Computed values

- ZB AsGa, Ge incorporated on the Ga sublattice (Ge$_{\mathrm{Ga}}$), 1 in 16: PET-OMat-S+D3(BJ) (machine-learned potential) substitutional energy 0.95 eV
- MoSi2-type PdTi$_2$(100) surface (I4/mmm, no. 139), 7.7 Å film: AM05 (remark: doubtful: it includes the strain energy of another functional's geometry) surface energy σ 2.47 J m⁻²
- portlandite CaH$_2$O$_2$, sheet, 3 layers: PBEsol+D3(BJ) electron affinity 0.98 eV
- TiSe (Pnma), (100) surface, 12.8 Å film: PBEsol (remark: doubtful: the cells may differ in a second way, such as a distortion that only some of them made, so their differences needn't come from the stated change) density of states within about 0.2 eV of the Fermi energy 0.961 states/eV per atom
- rhombohedral BeF$_6$Pd (R$\bar{3}$, no. 148), Pt incorporated on the Pd sublattice (Pt$_{\mathrm{Pd}}$), 1 in 4: PBE0 calculated largest spacing between adjacent energy levels near the Fermi level 3.673 eV, calculated HOMO-LUMO gap 3.673 eV
- tetragonal BaO$_9$Sr$_2$Ti$_3$ (P4/mmm, no. 123): PBEsol a-axis lattice constant 3.922 angstrom, unit cell dimension c 11.76 angstrom
- cubic AlGaMo$_6$ (Pm$\bar{3}$, no. 200), Cd incorporated on the Ga sublattice (Cd$_{\mathrm{Ga}}$), 1 in 4: PBE (remark: doubtful: it includes the strain energy of another functional's geometry) substitutional energy 2.14 eV
- orthorhombic GaLiSe$_2$, Sb incorporated on the Se sublattice (Sb$_{\mathrm{Se}}$) (site 1 of 2), 1 in 16: PBEsol substitutional energy 2.35 eV
- monoclinic C$_5$Hf$_2$NbTaW (Cm, no. 8): PBEsol density of states within about 0.4 eV of the Fermi energy 0.312 states/eV per atom, mixing energy relative to Hf$_2$TaNb$_2$C$_5$ and Hf$_2$TaW$_2$C$_5$ in the C2/m structure -4.222 meV/atom
- Y4SeSTe4 (Imm2): LDA cell volume per atom 32.8 Å³/atom
- Ge2SnSiO8 (P1): PBE+D3(BJ) (remark: doubtful) harmonic mean of the directional hole effective masses 6.223 m₀
- hexagonal Cl$_3$CsMg (P6$_3$/mmc, no. 194), neutral Cl vacancy (V$_{\mathrm{Cl}}$), 30-atom cell: PBE calculated largest spacing between adjacent energy levels near the Fermi level 3.557 eV, calculated HOMO-LUMO gap 0.749 eV [expt.: undoped Cl3CsMg (P63/mmc): band gap 8.5 eV]
- Rb3KHg2O4 (Amm2): PBEsol electron band mass 0.77 m₀
- Bi$_2$S$_3$, sheet: r2SCAN a-axis lattice constant 4.012 angstrom, cell parameter along the b axis 9.342 angstrom, vertical height h between the lowest and highest atoms 6.355 angstrom
- Bi2Sb2SeTe2S3, sheet: PET-OMAD-S (machine-learned potential) highest Γ-point phonon frequency of the simulation cell 247.0 cm⁻¹
- tetragonal CHfNZr(110) surface (P4/mmm, no. 123), 6.9 Å film: PBEsol surface energy σ 1.72 J m⁻²
- rhombohedral AgClLi$_3$P(11$\bar{2}$0) surface (R3m, no. 160), 3.5 Å film: HSE06@PBE calculated band gap E$_g$ 2.02 eV
- hexagonal AlCo(11$\bar{2}$0) surface (P$\bar{6}$m2, no. 187), 8.1 Å film: PBE net magnetic moment μ 0.35 μB per atom
- rock-salt CGe: PBEsol density of states within about 0.2 eV of the Fermi energy 0.415 states/eV per atom, Fermi velocity averaged over the Fermi surface 6.953 10⁵ m/s
- Janus PtSSe, sheet, 3 layers: LDA (VWN) (remark: doubtful) density of states within about 0.2 eV of the Fermi energy 0.166 states/eV per atom
- GeSi3C3Sn (Cm), neutral Si-on-Ge antisite, 32-atom cell, from the pure elements: LDA (remark: doubtful: it includes the strain energy of another functional's geometry) formation energy -0.13 eV
- α-MoCl3 (C2/m), neutral Mo interstitial, 32-atom cell: rVV10 largest displacement magnitude among host-lattice atoms 0.761 angstrom
- monoclinic AuHf$_4$Zn (C2/m, no. 12): PBEsol heat of formation -0.33 eV atom⁻¹
- FeTeS (Pmn21): HSE06 calculated band gap E$_g$ 1.39 eV